DFT results

Within PBEsol0, ordered BaZr0.5Ti0.5O3 (space group P4/mmm) (+3% [001] uniaxial strain, lateral dimensions fixed) is found to have a calculated min. direct gap of 4.091 eV. Within PBEsol, C2MoTa (space group R-3m) ((10-10) in-plane biaxial strain of +2.4%) is found to have a length of lattice vector c of 15.51 Å, a volumetric mass density of 11.48 g/cc, a ⟨dNN⟩ of 2.197 Å, a shortest Ta nearest-neighbour distance of 2.197 Å, a longest Ta–X distance (X = first-shell neighbor) of 2.228 Å and an ε⊥ (normal to the (10-10) plane) of -1.679 %. W2ReO9 (space group Cmmm) was studied in PET-OMAD-S (machine-learned potential), where its volume per atom equals 14.9 A^3/atom. Within LDA, BiFe2O6Sc (space group R3) is found to have an electronic DOS in a window of about ±0.2 eV centered on the Fermi energy of 0.550 states/eV per atom, a spin polarization ratio near the Fermi energy of -78.51 % and a largest single-site spin moment (m_max) of 3.367 Bohr magnetons. ordered HfS0.5Se1.5 (space group C2) was studied in LAK, where its hole effective mass mh* harmonically averaged over directions equals 2.100 m_0. Within PBE, MnO2PrS (space group P4/mmm) is found to have a spin polarization ratio near the Fermi energy of 93.08 % and a largest single-site spin moment (m_max) of 3.359 Bohr magnetons. Within TPSS, nickeline (AsNi) is found to have a volume per atom of 14.2 A^3/atom. In experiments on AsNi (P63/mmc), the volume is 14.07 Å³/atom (diffraction). Within PBE, AgAlCoRu (space group F-43m) is found to have a volumetric mass density of 8.672 g/cc, a ⟨dNN⟩ of 2.637 Å, an a-axis length of 6.090 Å and a mean bond length between the Co site and its 8 nearest neighbours of 2.637 Å. Within PBE, MnO4W (space group Cmmm) is found to have a volumetric mass density of 7.436 g/cc, a ⟨dNN⟩ of 1.961 Å, an a-axis length of 6.547 Å, a b of 6.963 Å, a length of lattice vector c of 2.966 Å and a mean bond length between the W site and its 6 nearest neighbours of 1.973 Å. Measurements on MnO4W (monoclinic, P2/c) find a density of 7.2 g/cm³ (298 K). Within PBEsol, HfSb2SrTe2 (space group P4mm) is found to have a calculated VBM–CBM gap of 0.00 eV. Within vdW-DF, AgAsO4Rb2 (space group P21/m) is found to have a conduction-band effective mass of 0.41 m_0. LiOTeY (space group P3m1) was studied in PBEsol, where its formation energy per atom equals -1.86 eV atom⁻¹. Within GW (G0W0 from PBE), ZrO2 (space group P42/nmc) (+1.5% biaxial strain in the (110) plane) is found to have a calculated VBM–CBM gap of 5.47 eV. Measurements on unstrained ZrO2 (tetragonal, P42/nmc) find a band gap of 5.8 eV. F4MgSr (space group R-3m) was studied in PBE (remark: without LO-TO splitting), where its highest Γ-point phonon frequency equals 374 1/cm. In2GaAlAs4 (space group Cm) (+1.5% shear strain between [100] and [010]) was studied in GLLB-SC, where its calculated min. direct gap equals 0.471 eV. Within r2SCAN+D4, AlAuOSe (space group Pmm2) (remark: doubtful) is found to have an electronic DOS in a window of about ±0.2 eV centered on the Fermi energy of 0.326 states/eV per atom. Within WC, ReRu (space group P3m1) (+3% (0001) biaxial strain, out-of-plane dimension fixed) is found to have a calculated VBM–CBM gap of 0.00 eV. ordered HgS0.5Te0.5 (space group P-4m2) (uniaxial strain ε = +0.5% along [001]) was studied in PBEsol0, where its calculated VBM–CBM gap equals 0.57 eV. Within CHGNet 0.3.0+D3(BJ) (machine-learned potential), Ta2O5 (space group Cmmm) (started as P2/m) is found to have a structural energy difference relative to the Cmmm form of 0.00 meV per atom. N5Ti3V2 (space group R-3m) (at p = 5 GPa) was studied in PBEsol, where its calculated VBM–CBM gap equals 0.00 eV. Within MACE-MPA-0 (machine-learned potential), LiZnC12 (space group P6/mmm) (remark: doubtful: it relaxed to a cell whose proportions differ from the given one's by over 8%) is found to have a formation energy per atom of -0.06 eV atom⁻¹. HMnO2 (space group Cmcm) was studied in revTPSS (remark: doubtful: it includes the strain energy of another functional's geometry), where its formation energy per atom equals -1.29 eV atom⁻¹. When HMnO2 (monoclinic, P21/c) is measured, the formation enthalpy is -577 kJ/mol, or -1.5 eV/atom (298 K). CoF7FeTl2 (space group Imma) was studied in r2SCAN, where its total magnetic moment per atom equals 0.18 μ_B/atom. Within LDA, AlB2Ga2N5 (space group Imm2) is found to have a conduction-band effective mass of 0.46 m_0.